First-principles data

RbZnPS4 (I-4) was studied in HSE, where its computed min. direct gap equals 3.98 eV. Within PBEsol with the coupling to phonons, MgIr2 (P63/mmc) is found to have an electronic specific heat coefficient γ of 8.63 mJ/(mol K²). Within r²SCAN+rVV10, PbZrCl2 (P-3m1) is found to have an average volume per atom of 25 Å³ per atom. Within r²SCAN, SrCaAuSb (F-43m) is found to have an average volume per atom of 28 Å³ per atom. PbPdTe (P213) was studied in PBEsol with the coupling to phonons, where its electronic specific heat coefficient γ equals 2.89 mJ/(mol K²). LuAgS2 (I41md) was studied in r²SCAN+rVV10, where its net magnetic moment μ equals 0.0 μB/atom. Within r²SCAN, LiBa2CuH6 (P4/mmm) is found to have an electron effective mass m* of 0.55 m₀. Within r²SCAN, SrZnO2 (Cmcm) is found to have a ΔE_f of -2.1 eV/atom. Within r²SCAN, LiMgAgHg (F-43m) is found to have a computed VBM–CBM gap of 0.0 eV. Li3YF6 (Pmn21) was studied in r²SCAN, where its net magnetic moment μ equals 0.0 μB/atom. Within Boltzmann equation in r²SCAN, Tl2Te3 (C2/c) (temperature: 300) is found to have an average frequency-normalised phonon broadening at 300 K at the r2SCAN level of 17.5 %. Ni3ZnGaGe (P-6m2) was studied in GGA-PBEsol, where its minimum eigenvalue of the electron-phonon resistivity tensor ρ_e-ph at 300 K equals 4.15 uOhm cm, its ratio of the resistivity along the least conductive direction to that along the most conductive equals 5.82 and its ρ(300 K) for 8 nm × 8 nm wire equals 7.2 uOhm cm. Within HSE, CsYZnTe3 (Cmcm) is found to have a net magnetic moment μ of 0.0 μB/atom. Within GGA-PBEsol, LuReB4 (Cmmm) is found to have a mass density of 11.36 g cm⁻³ and an electronic DOS g(E_F) of 0.31 per eV per atom. Within r²SCAN+rVV10, Cs2Mg(SeO3)2 (R-3m) is found to have a ΔE_f of -1.7 eV/atom. Within r²SCAN, CuAu-type NaBi is found to have an energy width ΔE of the transparent range above the lowest plasmon resonance of 0.27 eV, a width of the photon-energy interval showing hyperbolic behaviour of 2.10 eV, a chroma of 1, a lightness L* of 88, a red–green coordinate a* of 0.00 and a b* (yellowness/blueness) of -1. Ca2YAgSe4 (Cmmm) was studied in r²SCAN, of the electrons alone, at long wavelengths, where its n_max − n_min equals 0.037 and its index of refraction equals 2.515. Within r²SCAN, BaPt2Cu2 (I4/mmm) is found to have an average volume per atom of 20 Å³ per atom. Within r²SCAN, Li8GeO6 (P63cm) is found to have an average volume per atom of 9 Å³ per atom. Experimentally, Li8GeO6 (P63cm) has a volume of 9.37 Å³/atom (diffraction). ScTc3C (Pm-3m) (wavelength: 633, thickness: 10) was studied in GGA-PBEsol, where its average C_abs/V of a small sphere in water (λ = 400–700 nm) equals 8.1 μm² per μm³, its average C_abs/V of a small sphere in water (λ = 700–1350 nm) equals 7.1 μm² per μm³ and its ⟨ε_2^inter⟩ (λ = 800–2500 nm) equals 27.0. Within r²SCAN, Cu4PS (P4/mmm) is found to have a ΔE_f of -0.1 eV/atom. Li3SeCl (R3m) was studied in r²SCAN+rVV10, where its average volume per atom equals 19 Å³ per atom. Cu2ZrSI4 (I4/m) was studied in r²SCAN+rVV10, where its ΔE_f equals -0.6 eV/atom. CsAgCdSe2 (Cmme) was studied in r²SCAN, where its electronic dielectric permittivity ε_el (r2SCAN meta-GGA) equals 5.12. Within r²SCAN+rVV10, YRh3Ga2 (Imma) is found to have a charge-current spin polarization P_j (majority spin positive) of 0.0 %, an RMS Fermi velocity v_F,rms of 5.26 10⁵ m/s, a ħω_p (minimum over directions) of 2.61 eV, a ρ × λ of 14.0 10⁻¹⁶ Ω m², a ρλ figure of merit along the optimum axis of 6.7 10⁻¹⁶ Ω m² and a product of bulk resistivity and mean free path along the least favourable axis of 31.6 10⁻¹⁶ Ω m². KNaZnO2 (C2/m) was studied in r²SCAN, where its m*_DOS,e equals 0.37 m₀, its m*_e along the lightest axis equals 0.34 m₀, its heaviest principal electron mass equals 0.40 m₀, its energy separation to the next conduction band at the CBM equals 3.75 eV, its m*_DOS,h equals 3.84 m₀ and its smallest principal effective mass of holes equals 1.87 m₀. Cs2HgCdCl6 (Fm-3m) was studied in r²SCAN+rVV10, where its net magnetic moment μ equals 0.0 μB/atom. Within phonons alone in r²SCAN, at 300 K, Cs2PtHgCd (Immm) is found to have an electronic mean free path ℓ at T = 300 K calculated with r²SCAN of 10.8 nm. Within r²SCAN+rVV10, GeOSe (Cmc21) is found to have a mass density of 4.45 g cm⁻³, a formation energy with respect to competing phases of 86 meV/atom and an E_coh per atom of 4.22 eV/atom. Within an optimally tuned hybrid (PBE-based), delafossite CuInO2 is found to have a tuned fraction of short-range exact exchange of 26.6 % and a spread Ω of the Wannier function used in the optimal tuning of 1.09 Å². Within r²SCAN, Li2Sc2Zr2Pt5 (I4/mmm) is found to have a flat-surface absorptance averaged over the solar spectrum of 42 %, a localized surface plasmon resonance quality factor −ε_1/ε_2 at 633 nm of 0.47, a reflectance at 633 nm of 53 %, a visible light transmittance of a film 10 nm thick of 46 %, a difference in reflectivity between polarization directions at a wavelength of 633 nm of 9 points and a plasma frequency anisotropy ω_p,mid/ω_p,max along the principal axes of 1. PdCuCd2 (Fm-3m) was studied in GGA-PBEsol, where its net magnetic moment μ equals 0.0 μB/atom.